Formula  Symmetry  System  Theory  Result  expt.
orthorhombic digallium pentatelluride  Cmc2_1, orthorhombic  -  GLLB-SC  calculated energy band gap 1.3 eV  Ga2Te5 (I4/m): smallest direct gap = 1.36 eV (film, optical absorption corrected for scattering)
tetragonal ordered RhIn0.2Al0.8  P4/mmm, tetragonal  -  PET-OMat-S (machine-learned potential)  bulk modulus B_0 175 GPa  -
tetragonal AuSnBi2  P4/nmm, tetragonal  -  r²SCAN  D(E) averaged from about 0.4 eV below to about 0.4 eV above E_F 0.512 states/eV per atom  -
La3Co  Pnma  (100) surface, 10.4 Å film  r2SCAN+SOC  D(E) averaged from about 0.2 eV below to about 0.2 eV above E_F 1.184 states/eV per atom  -
tetragonal TbRh2Ge2(1 0 0) slab  I4/mmm, tetragonal  6.1 Å thin film  PBEsol  calculated energy band gap 0.0 eV  -
cubic YHfCo4  F-43m, cubic  Y-site Ca, 1 out of 4  MACE-MPA-0 (machine-learned potential)  substitutional energy 0.9 eV  -
tetragonal Au8Sn(0 0 1) slab  I4/mmm, tetragonal  6.1 Å thin film  PET-OMat-S (machine-learned potential)  γ_surf 0.7 J m⁻²  -
hexagonal zinc sulfide  -  -  HSE12s  calculated energy band gap 3.6 eV  band gap = 3.91 eV (2H, 2 K, gap at Gamma)
trigonal GdLa2O3(10-10) slab  P-3m1, trigonal  6.1 Å thin film  r²SCAN  total magnetic moment per atom 1.2 Bohr magnetons per atom  -
trigonal TlCdInBr6(11-20) slab  P312, trigonal  7.0 Å thin film  SG4  ionisation energy 7.0 eV  -
Cs4Au4I3Br9  Amm2  -  r²SCAN  E_f -1.1 eV per atom  -
La2Rh  -  (11-20)-oriented film, ≈8 Å thick, La → Ce substitution at the outermost La sites  optPBE-vdW  work function 3.3 eV  -